Computed values

Q: What does r²SCAN+U give for tetragonal SrCaMn₂O₆ (I4̄2m, tetragonal)?
A: The bandgap pressure coefficient α_P is 24.7 meV/GPa, the calculated bandgap volume deformation potential α_V is -4.73 eV, the calculated a_V (lowest direct gap) is -4.71 eV, the volume scaling exponent of the magnetic moment is 0.48 and the bulk modulus −V(∂P/∂V) is 191 GPa.

Q: What does r2SCAN give for tetragonal Sr₂ZnN₂ (I4/mmm, tetragonal)?
A: The bandgap pressure coefficient α_P is 15.2 meV/GPa, the calculated bandgap volume deformation potential α_V is -1.09 eV, the calculated a_V (lowest direct gap) is -1.09 eV and the bulk modulus −V(∂P/∂V) is 71.6 GPa.

Task: estimate the r²SCAN+rVV10 result for orthorhombic Ag₂Te₂S₅ (Ima2, orthorhombic).
Answer: bandgap pressure coefficient α_P -15.0 meV/GPa, calculated bandgap volume deformation potential α_V 0.40 eV and bulk modulus −V(∂P/∂V) 26.9 GPa

Q: What does r²SCAN+U give for V2O3 (P1)?
A: The bandgap pressure coefficient α_P is -1.5 meV/GPa, the calculated bandgap volume deformation potential α_V is 0.32 eV, the volume scaling exponent of the magnetic moment is 0.31 and the bulk modulus −V(∂P/∂V) is 216 GPa.
Experimentally, V2O3 (R-3c) has a bulk modulus of 197 GPa (powder, synchrotron X-ray diffraction in helium to 18.9 GPa).

Task: estimate the r2SCAN result for tetragonal K₄Al₂Nb₁₁O₂₀F (I4/mmm, tetragonal).
Answer: bandgap pressure coefficient α_P -11.5 meV/GPa, calculated bandgap volume deformation potential α_V 1.78 eV and bulk modulus −V(∂P/∂V) 154 GPa

Q: What does r²SCAN+U give for monoclinic NiV(PO₄)₂ (P2₁/m, monoclinic)?
A: The bandgap pressure coefficient α_P is 10.9 meV/GPa, the calculated bandgap volume deformation potential α_V is -0.77 eV, the calculated a_V (lowest direct gap) is -0.45 eV, the volume scaling exponent of the magnetic moment is 0.04 and the bulk modulus −V(∂P/∂V) is 70.3 GPa.

Q: What does r2SCAN give for tetragonal Ba₂AgScO₄ (P4/mmm, tetragonal)?
A: The bandgap pressure coefficient α_P is -10.3 meV/GPa, the calculated bandgap volume deformation potential α_V is 0.94 eV, the calculated a_V (lowest direct gap) is -0.42 eV and the bulk modulus −V(∂P/∂V) is 91.2 GPa.

Task: estimate the r²SCAN+U result for tetragonal Mg₆ZnMnO₈ (P4/mmm, tetragonal).
Answer: bandgap pressure coefficient α_P 19.2 meV/GPa, calculated bandgap volume deformation potential α_V -3.22 eV, volume scaling exponent of the magnetic moment 0.08 and bulk modulus −V(∂P/∂V) 168 GPa